DFT results

Within PBE+D3(BJ), monoclinic MoSSe (space group Cm) is found to have a calculated largest energy gap near the Fermi level of 0.699 eV and a calculated E_gap (HOMO-LUMO) of 0.699 eV. Experimentally, MoSSe (P3m1) has an optical gap of 1.68 eV (film, 1 layer, photoluminescence).